crystal & space group & expt. & method & remark & result \\
\hline
tetragonal Zn$_3$CrN$_4$ & I$\bar{4}$2m & - & hybrid DFT (HSE06) & - & calculated min. direct gap 2.22 eV \\
tetragonal Co$_2$ZrO$_4$ & I4$_1$/a & - & hybrid DFT (HSE06) & - & calculated min. direct gap 2.71 eV; calculated SOC-corrected band gap 2.71 eV \\
Mg2P2O6·10H2O & P-1 & - & hybrid DFT (HSE06) & - & calculated min. direct gap 5.95 eV \\
B-type Sm$_2$O$_3$ & - & Sm2O3 (B-form, C2/m): optical gap 5.04 eV (film, 298 K, UV absorption edge) & r²SCANh & 4f levels left out & calculated min. direct gap 5.23 eV \\
orthorhombic Cs$_2$CoBr$_4$ & Pnma & - & hybrid DFT (HSE06) & - & calculated min. direct gap 4.24 eV \\
monoclinic Hf$_3$N$_4$ & C2/m & Hf3N4 (I-43d): band gap 2.05 eV (soft X-ray absorption and emission spectroscopy) & DFT (r2SCAN) & - & calculated min. direct gap 1.00 eV \\
tetragonal SnO$_2$ & I$\bar{4}$2d & SnO2 (P42/mnm): band gap 3.5 eV (n-type electrode) & r²SCAN+U & - & calculated min. direct gap 2.96 eV \\
bixbyite In2O3 & Ia-3 & band gap 2.8 eV (cubic), density 7.17 g/cm³ (cubic bixbyite, 298 K) & hybrid DFT (HSE06) & - & calculated min. direct gap 2.63 eV; ρ 7.07 g/cm³; E$_{compound}$ − E$_{competing}$ phases -533 meV atom⁻¹ \\
monoclinic CuFe$_2$GeC$_2$O$_4$F$_{12}$ & C2/m & - & hybrid DFT (HSE06) & - & calculated min. direct gap 4.46 eV \\
rhombohedral MgZrN$_2$ & R$\bar{3}$m & - & hybrid DFT (HSE06) & - & calculated min. direct gap 3.18 eV \\
X1-Sm$_2$SiO$_5$ & - & - & r²SCANh & 4f levels left out & calculated min. direct gap 6.42 eV \\
cubic ordered Cs$_{0.75}$Na$_{0.25}$Au & I$\bar{4}$3m & - & hybrid DFT (HSE06) & - & calculated min. direct gap 1.97 eV; calculated SOC-corrected band gap 1.88 eV \\
monoclinic Rb$_2$CuVO$_4$ & P2$_1$/m & - & DFT (r2SCAN) & - & calculated min. direct gap 2.51 eV \\
tetragonal AgThNTe & P4/nmm & - & hybrid DFT (HSE06) & - & calculated min. direct gap 2.00 eV \\
CuZr2N3 & Immm & - & hybrid DFT (HSE06) & - & calculated min. direct gap 1.75 eV \\
trigonal Rh$_2$TeO$_6$ & P$\bar{3}$1m & - & hybrid DFT (HSE06) & - & calculated min. direct gap 3.28 eV \\
rhombohedral ZnInAsTe & R3m & - & r²SCAN+rVV10 & - & calculated min. direct gap 0.66 eV \\
rhombohedral Fr$_2$HgO$_2$ & R$\bar{3}$m & - & hybrid DFT (HSE06) & - & calculated min. direct gap 3.35 eV; calculated SOC-corrected band gap 3.11 eV \\
triclinic CaAg$_4$O$_3$ & P$\bar{1}$ & - & DFT (r2SCAN) & - & calculated min. direct gap 0.70 eV \\
ScMo2N3 & P-1 & - & DFT (r2SCAN) & - & calculated min. direct gap 0.57 eV \\
CuMgOF2 & P1 & - & DFT (r2SCAN) & - & calculated min. direct gap 0.35 eV \\
monoclinic CaMn$_2$GeN$_4$ & P2$_1$/c & - & r²SCAN+U & - & calculated min. direct gap 0.54 eV \\
C1 Co1 O6 W1 & P2$_{1}$/c & - & r²SCAN+U & - & calculated min. direct gap 2.42 eV \\
rhombohedral HgGa$_2$S$_2$ & R$\bar{3}$m & - & r²SCAN+rVV10 & - & calculated min. direct gap 1.18 eV \\